{"formula": "cubic NiFe", "sg": "Pm3̄m", "xc": "DFT (PBE)", "E_f [eV per atom]": 0.08}
{"formula": "trigonal BaK₂S₂", "sg": "P3̄m1", "xc": "DFT (PBE)", "CBM effective mass [m_e]": 0.33}
{"formula": "rhombohedral AuCuSn₂", "sg": "R3̄", "case": "biaxial ε_∥ = -1%, (0001) plane", "xc": "DFT-LDA", "length of lattice vector a [angstrom]": 7.191, "c lattice constant [angstrom]": 15.84, "mass per unit volume [g/cc]": 10.49, "nearest-neighbor distance averaged over all atoms [angstrom]": 2.611, "d_min(Sn–first shell) [angstrom]": 2.603, "d_max from Sn to its first coordination shell [angstrom]": 2.871}
{"formula": "trigonal ZnS", "sg": "P3m1", "xc": "DFT (PBEsol)", "volume per atom [Å^3/atom]": 19.2, "lab value": "ZnS (16-layer polytype, P63mc): volume 19.78 Å³/atom (diffraction)"}
{"formula": "tetragonal ordered Mn₃Sn₀.₅Ge₀.₅", "sg": "P4/mmm", "xc": "SevenNet-l3i5 (machine-learned potential)", "remark": "not the ground state", "c44 [GPa]": 89.21, "Poisson's ratio ν_H in the Hill approximation": 0.257, "v_L (polycrystal) [km/s]": 4.765, "polycrystalline transverse sound velocity [km/s]": 2.727, "Debye temperature from elastic wave velocities [K]": 378.4}
{"formula": "tetragonal CdZn₂S₂Se", "sg": "I4̄m2", "case": "+2% [100] uniaxial strain", "xc": "DFT (PBEsol)", "ΔE vs. the undeformed cell [meV per atom]": 1.783, "tension-positive uniaxial stress [GPa]": 1.399}
{"formula": "hexagonal TiCo₆Ge₆", "sg": "P6/mmm", "case": "biaxial ε_∥ = -4.5%, (0001) plane", "xc": "DFT-LDA", "theoretical VBM–CBM gap [eV]": 0.00}
{"formula": "tetragonal PbGe", "sg": "I4̄m2", "xc": "DFT (r2SCAN)", "E_f [eV per atom]": 0.34}
{"formula": "Cs2PtCl3I3", "sg": "R3m", "xc": "DFT (r2SCAN)", "remark": "doubtful: it includes the strain energy of another functional's geometry", "E_f [eV per atom]": -1.30}
{"formula": "rhombohedral AgInTe₂", "sg": "R3m", "case": "biaxial ε_∥ = +1.6%, (112̄0) plane", "xc": "DFT (PBE)", "volume per atom [Å^3/atom]": 35.9, "lab value": "unstrained AgInTe2 (I-42d): volume 33.02 Å³/atom (diffraction)"}
{"formula": "cubic Pd", "sg": "Fm3̄m", "case": "at 6 GPa", "xc": "DFT (r2SCAN)", "DOS near E_F (about ±0.2 eV) [states/eV per atom]": 2.006, "average Fermi velocity [10⁵ m/s]": 3.030, "temperature of fusion (T_fus) [K]": 1854, "lab value": "Pd (Fm-3m) at ambient pressure: melting point 1825 K (secondary reference point)"}
{"formula": "Zr2P2ClBr", "case": "sheet", "xc": "hybrid DFT (HSE06)", "remark": "doubtful: the step to a band edge, which was taken from another method's bands, may not hold here", "theoretical VBM–CBM gap [eV]": 0.60}
{"formula": "monoclinic TaNbO₅", "sg": "C2/m", "case": "-2.4% [010] uniaxial strain", "xc": "DFT (r2SCAN)", "hole effective mass (harmonic mean over directions) [m_e]": 1.808, "ΔE vs. the undeformed cell [meV per atom]": 12.75, "tension-positive uniaxial stress [GPa]": -10.17}
{"formula": "HfSTe", "case": "sheet", "xc": "MACE-MPA-0 (machine-learned potential)", "lowest Γ-point phonon frequency excluding acoustic modes (imaginary reported as negative) [1/cm]": 96.28}
{"formula": "TaW2Mo2", "sg": "C2/m", "case": "-0.8% biaxial strain in the (001) plane", "xc": "DFT (PBEsol)", "volume per atom [Å^3/atom]": 15.8}
{"formula": "A15 V₃Co", "xc": "DFT (PBEsol)", "E_f [eV per atom]": -0.22}